First-principles data

Formula & Symmetry & Method & Result & measured \\
\hline
monoclinic NaInF4 & No. 13 & r2SCAN & net magnetization 0.0 μB per atom & - \\
tetragonal AgBS2 & No. 122 & PBEsol, quasi-harmonic to first order & average linear thermal expansion coefficient at room temperature (PBEsol) 7.0 ppm/K; thermodynamic Gruneisen parameter γ_th from PBEsol at room temperature 1.00; isochoric thermal pressure coefficient at room temperature calculated with the PBEsol functional 2.13 MPa/K; a-axis thermal expansion coefficient at room temperature (PBEsol) 18.3 ppm/K; α_b (300 K, PBEsol) 18.3 ppm/K; α_c (300 K, PBEsol) -15.5 ppm/K & - \\
cubic ZrVCrGa & No. 216 & r2SCAN+rVV10 & calculated electronic band gap 1.1 eV & - \\
TaNiB & Cmcm & PBE & net magnetization 0.0 μB per atom & - \\
orthorhombic Ba2ZnBi2 & No. 72 & PBE & net magnetization 0.0 μB per atom & - \\
tetragonal cobalt trifluoride (CoF3) & No. 127 & r2SCAN+U & mean atomic volume 14 Å³/atom & CoF3 (R-3c): volume 12.09 Å³/atom (diffraction) \\
orthorhombic lanthanum cobaltite (LaCoO3) & No. 62 & PBEsol & frontier d-electron bandwidth W 4.24 eV; dominant hopping parameter t for the frontier d bands 0.512 eV; variation in orbital energy among the frontier d orbitals 1.76 eV & - \\
BaNi2AsP & P4/nmm & r2SCAN & heat of formation -0.8 eV atom⁻¹ & - \\
trigonal Li2Mg4GeAs2 & No. 164 & HSE06 & calculated electronic band gap 0.9 eV & - \\
hexagonal K2PbBi3 & No. 194 & r2SCAN & crystal density 7.00 g/cm³; energy relative to competing phases 17 meV per atom; E_coh per atom 2.25 eV atom⁻¹; density of states at the Fermi energy 0.47 per eV per atom & - \\
hexagonal AlMo3Se3 & No. 176 & r2SCAN & mean atomic volume 21 Å³/atom & - \\
KLuMo2O8 & P-3m1 & HSE06 & calculated electronic band gap 5.6 eV & - \\